[SG4] In6P3AsSb2 (P3m1), -0.5% uniaxial strain along [1-100]: frequency of the lowest Γ-point optical mode (negative values denote imaginary frequencies) = 19.77 1/cm
[r2SCAN] ZrTe (P-6m2): a-axis lattice constant = 3.807 Å, lattice parameter c = 3.869 Å, volumetric mass density = 7.485 g cm⁻³, mean nearest-neighbour distance = 2.928 Å; vs expt.: a = 3.764, c = 3.86 Å (295 K, powder X-ray diffraction)
[SCAN] Ga2B3P5 (Imm2): conduction-band effective mass = 0.32 m0
[HSE06] NaHf2N3 (P-3m1), -0.5% biaxial strain in the (0001) plane (remark: without LO-TO splitting): highest phonon wavenumber at q = 0 (without LO–TO splitting) = 664 1/cm
[HSE06] zinc-blende BeSe (F-43m), at 10 GPa: calculated VBM–CBM gap = 3.27 eV; vs expt.: BeSe (F-43m) at ambient pressure: band gap = 4.2 eV
[HSE12s] MgGa2SnN4 (I-42m): calculated VBM–CBM gap = 2.70 eV
[PBEsol] Cd2Fe3Si (R-3m) (remark: without LO-TO splitting): highest phonon wavenumber at q = 0 (without LO–TO splitting) = 416 1/cm
[r2SCAN+D3(BJ)] Hf4ZrS9Te (P3m1): a-axis lattice constant = 3.665 Å, lattice parameter c = 29.90 Å, volumetric mass density = 5.829 g cm⁻³, mean nearest-neighbour distance = 2.567 Å, shortest center-to-vertex distance in the Te coordination polyhedron = 2.865 Å, maximum distance from Te to its first-shell neighbors = 2.865 Å
[rMS-RPBEl] MgRuAs (P4/nmm): formation energy per atom = -0.44 eV/atom
[HSE06] BeCdZn2S4 (R3m) (remark: doubtful: it includes the strain energy of another functional's geometry): formation energy per atom = -0.90 eV/atom
[PBEsol] HfZrRu2Sb2 (P-4m2): near-Fermi-level density of states (DOS, window half-width ≈ 0.2 eV) = 1.307 states/eV per atom
[HISS] Ca4Au (Pm-3m): calculated VBM–CBM gap = 0.00 eV
[MACE-MPA-0 (machine-learned potential)] KSnP (R3m): G_Hill = 19.34 GPa, Young's modulus (Voigt–Reuss–Hill average) = 47.89 GPa, c11 = 62.88 GPa, c12 = 17.18 GPa, c13 = 15.93 GPa, c33 = 51.71 GPa
[PBEsol] Cu2ZnY2Se5 (Cm): conduction-band effective mass = 0.28 m0
[r2SCAN] Ca2N2F (C2/c): near-Fermi-level density of states (DOS, window half-width ≈ 0.2 eV) = 0.263 states/eV per atom
[HSE06] MnAu5 (Cmmm): calculated VBM–CBM gap = 0.00 eV
[r2SCAN] Pb6ZnSe7 (I4/mmm): average volume per atom = 28.5 Å^3/atom
[PET-OMat-S (machine-learned potential)] Na2CdI4 (I-42m): G_Hill = 1.30 GPa, Young's modulus (Voigt–Reuss–Hill average) = 3.54 GPa, c11 = 5.64 GPa, c12 = 3.70 GPa, c13 = 3.93 GPa, c33 = 5.08 GPa
[rev-vdW-DF2] NaBa2AgBr6 (R3) (remark: doubtful: it relaxed to a cell whose proportions differ from the given one's by over 8%): hole eff. mass (directional harmonic avg.) = 2.831 m0
[mBJ] Al2CO (I-42d), +2% uniaxial strain along [100]: calculated minimum direct band gap = 3.293 eV
[optB88-vdW] Ge3S2Se4 (P-3m1): calculated VBM–CBM gap = 0.00 eV
[PBEsol] Cs3KAuI2Cl (Pm) (remark: doubtful): conduction-band effective mass = 0.64 m0
[r2SCAN+rVV10] SnTiS2Se2 (P3m1), at 8 GPa: ΔV/V = -13.81 %
[PBEsol+DMFT] La2Cr4SiGe3C2 (I4mm): highest long-lived on-site d-electron moment in the paramagnetic (PM) phase = 1.068 μ_B, largest unscreened (instantaneous) d-shell local moment = 2.198 μ_B, QP mass enhancement = 2.155
[rVV10] GeBi4Te7 (P-3m1), -3% biaxial strain in the (0001) plane, other dimensions held: frequency of the lowest Γ-point optical mode (negative values denote imaginary frequencies) = 19.91 1/cm
[r2SCAN+D3(BJ)] HfSn2Se6 (R-3), +3.6% uniaxial strain along [11-20]: average transverse strain = -0.978 %
[SCAN+rVV10] Ga3AlSbAs3 (P3m1): formation energy per atom = -0.32 eV/atom
[SCAN] CsSrAs (P4/nmm): calculated minimum direct band gap = 1.540 eV
[r2SCAN] Sc5Ga3N8 (Immm): average volume per atom = 10.7 Å^3/atom
[WC] PtNi2Ga (P4/mmm): near-Fermi-level density of states (DOS, window half-width ≈ 0.2 eV) = 0.869 states/eV per atom, average vF = 2.590 10⁵ m/s, spin polarization near the Fermi level = -30.31 %, highest spin moment of any atom = 0.312 μ_B
[AM05] Ag5Ge (Amm2): near-Fermi-level density of states (DOS, window half-width ≈ 0.4 eV) = 0.323 states/eV per atom
[vdW-DF] NiCu3 (Pmmm): average volume per atom = 12.2 Å^3/atom